Simulation summary

Within CHGNet 0.3.0 (machine-learned potential), orthorhombic Nb2O5 [Pbam] (-0.5% strain applied along the [010] axis) (remark: doubtful: it relaxed to a cell whose proportions differ from the given one's by over 8%) is found to have a volume of 18.4 Å³ per atom. As measured, unstrained Nb2O5 (C2/c) has a volume of 11.91 Å³/atom (diffraction).
Within r2SCAN, hexagonal Ta2Al3C4 [P6_3/mmc] (pressurized to 7.5 GPa) is found to have a volume of 10.8 Å³ per atom.
Within PBE+D3(BJ), MgCdTe2 [P-4m2] (-1.2% uniaxial strain along [001]) is found to have a volume of 34.3 Å³ per atom.
Within PBE, orthorhombic Ta2Co5Ga2Ge3 [Cmcm] is found to have a volume of 14.2 Å³ per atom.
Within MACE-MPA-0 (machine-learned potential), Sc2GaN3 [Immm] is found to have a volume of 10.9 Å³ per atom.
Within PBEsol, rhombohedral GaNbCS [R3m] is found to have a volume of 13.4 Å³ per atom.
K2NiF4-type K2CoF4 was studied in SevenNet-0 (machine-learned potential), where its volume equals 16.0 Å³ per atom.
rhombohedral SnGeSe2 [R-3m] was studied in PBE, where its volume equals 25.1 Å³ per atom.
monoclinic MgZnSi2N4 [P2_1] was studied in PBEsol, where its volume equals 10.5 Å³ per atom.
Within PET-OMAD-S (machine-learned potential), orthorhombic NaSbSTe [Pmm2] is found to have a volume of 25.5 Å³ per atom.
rhombohedral ZnCdTe2 [R3m] was studied in PBE, where its volume equals 32.8 Å³ per atom.
trigonal ZrSi2Ge3 [P3m1] was studied in PBE, where its volume equals 24.2 Å³ per atom.
monoclinic LaScSi2O7 [C2] ((010) biaxial strain, ε = +2.4%) was studied in PBE, where its volume equals 13.4 Å³ per atom.
cubic Ti3AlB [Pm-3m] was studied in LDA, where its volume equals 14.8 Å³ per atom.
rock-salt YAs [Fm-3m] was studied in RPBE, where its volume equals 25.3 Å³ per atom. As measured, YAs (Fm-3m) has a volume of 24.21 Å³/atom (diffraction).
Hf3AlC2 MAX phase [P63/mmc] was studied in PBEsol, where its volume equals 15.0 Å³ per atom.
rhombohedral Al2NP [R3m] was studied in optB86b-vdW, where its volume equals 15.1 Å³ per atom.
Within PBE, rhombohedral RbYF4 [R-3m] is found to have a volume of 17.7 Å³ per atom.
Within SevenNet-0 (machine-learned potential), IrPt2PdSi4 [Pm] is found to have a volume of 15.2 Å³ per atom.
SbBN2 [P-3m1] was studied in LDA, where its volume equals 13.3 Å³ per atom.
Within PET-OMat-S (machine-learned potential), cubic GeSe is found to have a volume of 22.8 Å³ per atom. In the lab, GeSe (Pnma) shows a volume of 22.91 Å³/atom (diffraction).
Within PBEsol, HfTiN [Cmmm] (+1.2% uniaxial strain along [010]) is found to have a volume of 13.6 Å³ per atom.
Within LDA, monoclinic Sc2InAlN4 [P2/m] ((001) biaxial strain, ε = -1%) is found to have a volume of 10.5 Å³ per atom.
Within PBEsol, cubic Ru2Cu [Fm-3m] is found to have a volume of 14.5 Å³ per atom.